Computed values

| compound | space group | system | theory | result | lab value |
|---|---|---|---|---|---|
| Sm4GaSbS9 | Aea2, no. 41 | - | SCAN | atomic volume 22.9 Å^3/atom | volume 22.52 Å³/atom (293 K, diffraction) |
| 3R-CuAlO2 | - | - | r²SCANh | atomic volume 9.8 Å^3/atom | volume 10.04 Å³/atom (diffraction) |
| sulvanite (Cu3VS4) | - | r2SCAN-optimized structure | CAM-B3LYP | theoretical energy band gap 4.85 eV | band gap 1.55 eV (powder, optical spectroscopy) |
| GdMnO3 | Pnma | - | AM05 | atomic volume 11.2 Å^3/atom | volume 11.59 Å³/atom (diffraction) |